crystal  symmetry  system  method  remark  formation energy [eV per atom]  observed
BaCaLaNbO6  I-4  -  PBEsol  -  -3.0  -
Mg4NbO2S3  Cm  -  r2SCAN  -  -1.7  -
As2B3InPSb  Pm  -  HSE06  -  0.3  -
F4In2KTl  Pm  -  r2SCAN  -  -2.1  -
WMo2STe3Se2  Cm  -  BEEF-vdW  -  -0.4  -
c-S2Ti  -  -  rSCAN  doubtful: it includes the strain energy of another functional's geometry  -1.5  S2Ti (hexagonal, P-3m1): formation enthalpy = -407.1 kJ/mol (298 K)
Li6NP  P-3m1  superlattice with 2/2 periodicity  PET-OMat-S+D3(BJ) (machine-learned potential)  -  -0.6  -
As2In5P2Sb  Cm  -  PET-OMAD-S (machine-learned potential)  -  -0.2  -
IrPt4Al5  P4/m  -  PBEsol  -  -0.9  -
Na2PbSe2  P-3m1  -  HSE06  -  -0.9  -
AgAl3Ir2Zr3  P-62m  -  MS2  doubtful: it includes the strain energy of another functional's geometry  -0.7  -
Ag2AuIn  P4/mmm  -  HSE06  doubtful: it includes the strain energy of another functional's geometry  -0.1  -
SSe2TeZn4  Amm2  -  r2SCAN  -  -0.8  -
As3AuIn4Sb2  Imm2  -  r2SCAN+D3(BJ)  doubtful: it includes the strain energy of another functional's geometry  -0.1  -
Ca2O4V  I4/mmm  -  RPA@r2SCAN  -  -3.0  -
HfPtCu2  P4/mmm  -  SCAN  -  -0.4  -
TiSi2O6  P-31m  -  r2SCAN+rVV10  -  -3.1  -
Nb2Si6W  C222  -  HSE06  -  -0.5  -
CdYAsSe  R3m  -  TPSS  -  -0.8  -
Ca3Ga2P4  C2/c  -  HSE06  -  -1.0  -
NV2Zr  P4/nmm  -  LDA  doubtful: it includes the strain energy of another functional's geometry  -1.0  -
Ag2AsBaSbSr  C2/m  -  r2SCAN  -  -0.9  -
CNbSnW  P-3m1  -  PBEsol  -  -0.2  -
Zr2CuZn  P4/mmm  -  SevenNet-0 (machine-learned potential)  doubtful: it relaxed to a cell whose proportions differ from the given one's by over 8%  -0.2  -
AuBr2ClRb4  P2/m  -  PET-OMAD-S (machine-learned potential)  -  -1.4  -
CoIrV  P63/mmc  -  HSE06  -  -0.2  -
Ba2O5Y2  Ima2  -  PBEsol  -  -3.2  -
AuSn  I4/mmm  -  PET-MAD-S 1.6 (machine-learned potential)  -  0.0  AuSn (P63/mmc): formation enthalpy = -30.5 kJ/mol (at 273 K, by metal solution calorimetry)
Cl4Li3Na  Imm2  -  r2SCAN  -  -2.0  -
KNaO6Ta2  Fm-3m  -  r2SCAN  -  -2.9  -
TlInPBi  Cc  -  LDA  -  0.1  -
NTiW  P2/m  -  PET-OMAD-S (machine-learned potential)  -  -0.9  -